First-principles data

[r2SCAN meta-GGA] Mg2Pt (I4/mcm): heat of formation = -0.7 eV atom⁻¹ [measured: formation enthalpy = -195.6 kJ/mol (powder, 298 K, solution calorimetry in tin)]
[r2SCAN meta-GGA] full-Heusler Cu2MnIn: max. atomic moment = 3.98 μ_B, net magnetization = 0.80 T, magnitude of the spin polarisation of the Fermi-level density of states = 23 %, magnetic energy difference ΔE = E_other − EFM (lowest-energy other order) = 54 meV per magnetic atom [measured: saturation magnetisation = 0.77 T (0 K)]